DFT results

orthorhombic ordered FeGa₁.₅Al₂.₅ (space group Pbcm) was studied in DFT-r2SCAN, where its E_f equals -0.11 eV per atom. the (3 1 0) orthorhombic SrNi₅ surface (space group Cmcm) was studied in DFT-r2SCAN, where its surface energy per unit area equals 1.41 J m⁻². InAlS2 (space group P3m1) was studied in G0W0@r2SCAN (with r2SCAN's spin-orbit coupling added), where its calculated lowest direct energy gap at the G0W0 level including spin–orbit interaction equals 2.65 eV and its calculated G0W0+SOC direct–fundamental gap difference equals 0.64 eV. Within DFT-r2SCAN, GaSi5 (space group Pm-3n) is found to have a mean atomic volume of 22.8 Å^3/atom. monoclinic CrHf₃N₅ (space group Cm) was studied in DFT-r2SCAN, where its mean atomic volume equals 11.5 Å^3/atom. Within DFT-r2SCAN, orthorhombic Sr₂Y₂Se₅ (space group Pbam) is found to have a mean atomic volume of 29.2 Å^3/atom. Na2Li2NiCo2W2O11 (space group C2) was studied in r2SCAN+U (remark: the magnetic order is undecided), where its highest magnetic moment on any atom equals 2.49 μB, its volume magnetization μ0M equals 0.09 T and its min(E_non-FM) − EFM equals -54 meV per magnetic atom. Within DFT-r2SCAN, rhombohedral Ta₂W₂C₃ (space group R3̄m) is found to have a bulk modulus B0 of 327 GPa. Within DFT-r2SCAN, the (010) surface of CdZnS2 (space group Pna21) is found to have a surface energy per unit area of 0.45 J m⁻². Within r2SCAN+U, orthorhombic CaCr₂O₄ (space group Pmma) is found to have an E_f of -2.69 eV per atom. Experiment gives CaCr2O4 (phase not stated) a formation enthalpy of -2.709 eV/atom (298 K). Within DFT-r2SCAN, Mg2ZrAu (space group C2/m) is found to have a crystal density of 6.76 g/cm³, a decomposition energy ΔEd (compound minus competing phases) of 82 meV atom⁻¹, an atomisation energy per atom of 3.47 eV per atom and a N(EF) of 0.45 per eV per atom. MgTa2Mn (space group C2/m) was studied in DFT-r2SCAN, where its mean atomic volume equals 17.2 Å^3/atom. monoclinic BiFeO₃ (space group Cc) was studied in DFT-r2SCAN, where its mean atomic volume equals 14.7 Å^3/atom. In the lab, BiFeO3 (R3c) shows a volume of 12.36 Å³/atom (296 K, diffraction). rhombohedral Sr₃MgPtO₆ (space group R3̄c) was studied in DFT-r2SCAN, where its crystal density equals 6.45 g/cm³, its decomposition energy ΔEd (compound minus competing phases) equals -34 meV atom⁻¹ and its atomisation energy per atom equals 5.21 eV per atom. tetragonal CsNiO₂ (space group I4̄2d) was studied in DFT-r2SCAN, where its E_f equals -1.23 eV per atom. orthorhombic Y₁₁Ni₄In₉ (space group Cmmm) was studied in DFT-r2SCAN, where its shear modulus μ equals 37 GPa and its modulus of elasticity in tension equals 95 GPa.